crystal, space group, case, functional, remark, result, experiment
MgAl2CGe, P3m1, -2.4% uniaxial strain along [0001], WC, -, density of states within about 0.2 eV of the Fermi energy 0.144 states/eV per atom, -
VAl2Ge, P4/mmm, -, DFT (PBEsol), -, density of states within about 0.2 eV of the Fermi energy 0.612 states/eV per atom; mean magnitude of the group velocity on the Fermi surface 3.936 10⁵ m/s; spin polarization ratio near the Fermi energy 4.47 %; maximum local spin moment 1.117 μ_B, -
ordered NbAs0.25P0.75, C2, -, r2SCAN meta-GGA, doubtful, density of states within about 0.2 eV of the Fermi energy 0.107 states/eV per atom, -
fcc Co, -, +1% uniaxial strain along [111], r2SCAN meta-GGA, -, density of states within about 0.2 eV of the Fermi energy 0.651 states/eV per atom; mean magnitude of the group velocity on the Fermi surface 5.518 10⁵ m/s; spin polarization ratio near the Fermi energy -61.69 %; maximum local spin moment 2.019 μ_B, "Co (cubic close-packed (fcc), nanocrystalline, Fm-3m): ordered moment 1.8 μB (film, 21.6 nm, for Co, 300 K, SQUID magnetometry)"
ordered HgS0.2Te0.8, I4/mmm, -, DFT (PBE), -, density of states within about 0.2 eV of the Fermi energy 0.594 states/eV per atom, -
TaVS5, I4mm, at 3 GPa, DFT (PBE), -, density of states within about 0.2 eV of the Fermi energy 0.556 states/eV per atom, -
Ta2GeC, Immm, -, r2SCAN meta-GGA, -, density of states within about 0.2 eV of the Fermi energy 0.245 states/eV per atom; mean magnitude of the group velocity on the Fermi surface 5.426 10⁵ m/s, -
NbWMoSi6, Fmm2, -0.8% biaxial strain in the (001) plane, DFT-LDA, -, density of states within about 0.2 eV of the Fermi energy 0.279 states/eV per atom, -
Co3NiB2, Fmm2, +1.5% uniaxial strain along [010], DFT (PBE), -, density of states within about 0.2 eV of the Fermi energy 1.179 states/eV per atom; spin polarization ratio near the Fermi energy -51.34 %; maximum local spin moment 0.868 μ_B; energy relative to the unstrained structure 1.449 meV atom⁻¹; σ_uniaxial (tensile > 0) 4.108 GPa, -
AgCuAl4, I422, -, DFT-LDA, -, density of states within about 0.2 eV of the Fermi energy 0.349 states/eV per atom, -
CaPd2As2, I4/mmm, on the lattice of BaPd2As2, r2SCAN meta-GGA, -, density of states within about 0.2 eV of the Fermi energy 0.420 states/eV per atom, -
YHg, Pm-3m, "+2% biaxial strain in the (001) plane, other dimensions held", DFT (PBEsol), -, "density of states within about 0.2 eV of the Fermi energy 1.139 states/eV per atom; mean magnitude of the group velocity on the Fermi surface 3.271 10⁵ m/s; energy relative to the unstrained structure 9.334 meV atom⁻¹; average in-plane normal stress (+ tensile, − compressive) 2.940 GPa", -
VPt2Se6, C2/m, -, DFT-LDA, -, density of states within about 0.2 eV of the Fermi energy 0.524 states/eV per atom; spin polarization ratio near the Fermi energy 70.93 %; maximum local spin moment 1.288 μ_B, -
PtHgSi, F-43m, -, r2SCAN meta-GGA, -, density of states within about 0.2 eV of the Fermi energy 0.472 states/eV per atom; mean magnitude of the group velocity on the Fermi surface 8.701 10⁵ m/s, -
Ti2MnFe, P4/mmm, -, DFT (PBEsol), -, density of states within about 0.2 eV of the Fermi energy 0.649 states/eV per atom; mean magnitude of the group velocity on the Fermi surface 3.927 10⁵ m/s; spin polarization ratio near the Fermi energy -33.16 %; maximum local spin moment 0.631 μ_B, -
Cr4C3N, Pm-3m, -, DFT (PBEsol), not the ground state, density of states within about 0.2 eV of the Fermi energy 0.900 states/eV per atom; spin polarization ratio near the Fermi energy 42.03 %; shear modulus (VRH average) 137.8 GPa; Young's modulus (Voigt–Reuss–Hill average) 356.2 GPa; elastic modulus C11 599.2 GPa; elastic modulus C12 130.0 GPa, -
NiAg2Cu4, I4mm, -, optB88-vdW, -, density of states within about 0.2 eV of the Fermi energy 0.343 states/eV per atom, -
TaNb2P3, Amm2, -, DFT (PBEsol), -, density of states within about 0.2 eV of the Fermi energy 0.197 states/eV per atom, -
CdHgO2, P4/mmm, "+2.25% uniaxial strain along [100], other dimensions held", DFT (PBE), -, density of states within about 0.2 eV of the Fermi energy 0.152 states/eV per atom; mean magnitude of the group velocity on the Fermi surface 3.357 10⁵ m/s; energy relative to the unstrained structure 3.662 meV atom⁻¹; σ_uniaxial (tensile > 0) 3.600 GPa, -
ordered IrPdGe0.5Si0.5, P3m1, +1.5% biaxial strain in the (10-10) plane, WC, -, density of states within about 0.2 eV of the Fermi energy 0.561 states/eV per atom, -
BiRuO3, R3c, -2.4% biaxial strain in the (0001) plane, DFT (PBE), -, "density of states within about 0.2 eV of the Fermi energy 0.773 states/eV per atom; energy relative to the unstrained structure 11.29 meV atom⁻¹; average in-plane normal stress (+ tensile, − compressive) -4.962 GPa", -
PtAl3, R-3m, -, AM05, -, density of states within about 0.2 eV of the Fermi energy 0.324 states/eV per atom; mean magnitude of the group velocity on the Fermi surface 6.253 10⁵ m/s, -
PdCoOSe, R3m, -, DFT-LDA, -, density of states within about 0.2 eV of the Fermi energy 0.702 states/eV per atom; mean magnitude of the group velocity on the Fermi surface 2.009 10⁵ m/s, -
PbSi2CGe2, P3m1, -, DFT (PBEsol), -, density of states within about 0.2 eV of the Fermi energy 0.306 states/eV per atom, -